First-principles data

Crystal; Symmetry; Case; Functional; Remark; Result; observed
FrAgSnCl2F4; C2, #5; +0.8% (001) biaxial strain; DFT-PBEsol; doubtful; harmonic mean of the directional hole effective masses 5.818 m_e; -
NaCl-type gallium(II) telluride; -; -0.5% [110] uniaxial strain; DFT-PBEsol; -; mean atomic volume 24 Å³/atom; unstrained GaTe (C2/m): volume 29.94 Å³/atom (diffraction)
TiPd2Co; P4/mmm; on the lattice of HfPd2Co; MS2; doubtful; computed bandgap energy 0.0 eV; -
CuBeSe2; I-42d, #122; +0.5% [110] uniaxial strain; DFT (r2SCAN); -; "density of states within about 0.2 eV of the Fermi energy 0.679 states/eV per atom; E_strained − E_unstrained 0.059 meV atom⁻¹; tension-positive uniaxial stress 0.382 GPa"; -